Computed values

Task: estimate the SevenNet-l3i5 (machine-learned potential) result for SnSi9 [I-4m2].
Answer: atomic volume 22 Å^3/atom

Q: What does LDA give for Li2I3 [R-3c] (at 8 GPa)?
A: The calculated band-gap energy is 0.0 eV.

Task: estimate the HSE06@PBE result for rhombohedral CdZnSeTe [R3m] (+1% [1-100] uniaxial strain).
Answer: calculated band-gap energy 1.5 eV

Q: What does PBE give for orthorhombic SrRuO3 [Imma]?
A: The electronic DOS in a window of about ±0.2 eV centered on the Fermi energy is 0.390 states/eV per atom, the spin polarization P close to the Fermi level is -52.37 %, the maximum site-projected spin moment is 1.360 μ_B and the ΔE relative to I4/mcm is -5.18 meV per atom.
As measured, SrRuO3 (Pnma) has an ordered moment of 1.4 μB (for Ru, neutron powder diffraction).

Q: What does PBE give for VCr2N3 [R32]?
A: The atomic volume is 8 Å^3/atom.

Q: What does r2SCAN give for HfZrO4 [Pc] (+0.8% biaxial strain in the (001) plane)?
A: The conduction-band effective mass is 2.10 mₑ.

Q: What does PBE give for orthorhombic La2NiO4 [Fmmm]?
A: The conduction-band effective mass is 0.59 mₑ.

Q: What does SevenNet-0+D3(BJ) (machine-learned potential) give for spinel CdIn2O4 [Fd-3m]?
A: The Hill-averaged shear modulus GH is 38.67 GPa, the E_VRH is 105.9 GPa, the stiffness matrix element C11 is 168.4 GPa, the stiffness matrix element C12 is 117.9 GPa, the stiffness matrix element C44 is 51.46 GPa and the Poisson's ratio (Voigt–Reuss–Hill average) is 0.369.

Q: What does PBEsol give for hexagonal SrPtSb [P-6m2] (under biaxial strain of -0.75% in the (0001) plane)?
A: The out-of-plane strain ε⊥ for the (0001) orientation is 0.896 %.

Task: estimate the HSE06 result for Sn2GeSi5 [Cm] (remark: doubtful: the step to a band edge, which was taken from another method's bands, may not hold here).
Answer: calculated min. direct gap 0.226 eV

Q: What does RPBE give for Si3C2 [Imm2]?
A: The electronic DOS in a window of about ±0.2 eV centered on the Fermi energy is 0.137 states/eV per atom.

Q: What does PBE give for orthorhombic Sc2Ga2P2SbAs [Pmm2]?
A: The E_f is -0.5 eV atom⁻¹.

Task: estimate the Stillinger-Weber (force field) result for rhombohedral Cd2Zn3SeTe4 [R3m] (-2.4% [1-100] uniaxial strain).
Answer: atomic volume 29 Å^3/atom

Task: estimate the PET-OMAD-S (machine-learned potential) result for trigonal AuPdSn2 [P-3m1] (using the AuCuSn2 cell parameters) (remark: without LO-TO splitting).
Answer: highest phonon wavenumber at q = 0 (without LO–TO splitting) 256 cm⁻¹

Q: What does LAK give for LiAuI4 [P21/c] (+1.5% biaxial strain in the (001) plane, other dimensions held)?
A: The conduction-band effective mass is 0.83 mₑ.

Task: estimate the mBJ result for tetragonal LaScNb2O8 [I-4] (-1.5% [001] uniaxial strain).
Answer: hole effective mass mh* harmonically averaged over directions 2.034 mₑ

Q: What does PBEsol give for orthorhombic RbLiTa2O6 [Pmm2]?
A: The E_f is -2.7 eV atom⁻¹.

Task: estimate the PBEsol result for fct CoPt.
Answer: net spin moment 1.1 Bohr magnetons per atom
Measurements on it find a net moment of 1.2 μB/atom.

Task: estimate the PBE result for tetragonal BiFeO2S [P4mm] (remark: not the ground state).
Answer: crystal density 6.464 g/cm^3, average nearest-neighbor distance 2.145 Å, lattice constant a 3.843 Å, c lattice constant 5.721 Å and ⟨d⟩ from the Fe site to its 5 NNs 2.085 Å

Task: estimate the PBE result for orthorhombic TmMn2GeC [Cmcm].
Answer: E_f -0.4 eV atom⁻¹

Task: estimate the PBE+D3(BJ) result for PbBi6Te10 [R-3m].
Answer: lattice constant a 4.405 Å, c lattice constant 102.2 Å, crystal density 7.942 g/cm^3 and average nearest-neighbor distance 3.115 Å
In experiments on PbBi6Te10 (R-3m), a = 4.401, c = 102.538 Å (powder X-ray diffraction).

Q: What does WC give for LiPSe2 [P4/mmm]?
A: The E_f is -0.4 eV atom⁻¹.

Q: What does PET-OMat-S (machine-learned potential) give for rhombohedral CdHgS2 [R3m]?
A: The atomic volume is 27 Å^3/atom.

Q: What does PBE give for monoclinic Ca3WO6 [P21/c] (under biaxial strain of -0.8% in the (001) plane)?
A: The strain-induced change in total energy is 1.467 meV per atom and the mean in-plane normal stress in the tension-positive convention is -2.031 GPa.

Q: What does PW91 give for tetragonal LaYAl2O6 [P4/mmm]?
A: The atomic volume is 11 Å^3/atom.

Q: What does PET-MAD-S 1.6 (machine-learned potential) give for tetragonal Na4LiF5 [I4/mmm]?
A: The atomic volume is 11 Å^3/atom.

Task: estimate the PBEsol result for cubic PbZrO3 [Pm-3m].
Answer: calculated min. direct gap 2.320 eV

Q: What does PBEsol give for tetragonal NbCrCSi [P4/mmm]?
A: The electronic DOS in a window of about ±0.2 eV centered on the Fermi energy is 0.583 states/eV per atom, the mean carrier speed at the Fermi energy is 3.510 10⁵ m/s, the spin polarization P close to the Fermi level is 5.58 % and the maximum site-projected spin moment is 1.671 μ_B.

Task: estimate the WC result for a freestanding sheet of ReSSe.
Answer: electronic DOS in a window of about ±0.2 eV centered on the Fermi energy 0.591 states/eV per atom and average in-plane Young's modulus of the sheet 113.8 N/m

Q: What does PBE give for tetragonal SnGeSi6 [P-42m] (+1.5% [110] uniaxial strain)?
A: The mean transverse normal strain is -0.311 %.

Task: estimate the PBE result for hexagonal SrScCu10 [P6/mmm] (-1.5% [0001] uniaxial strain).
Answer: electronic DOS in a window of about ±0.4 eV centered on the Fermi energy 0.516 states/eV per atom, strain-induced change in total energy 1.337 meV per atom and σ_uniaxial (tensile > 0) -2.179 GPa

Task: estimate the PBEsol result for Ge5Si3C2 [R3m] (+3% biaxial strain in the (0001) plane, other dimensions held).
Answer: electronic DOS in a window of about ±0.2 eV centered on the Fermi energy 0.101 states/eV per atom and mean in-plane normal stress in the tension-positive convention 5.307 GPa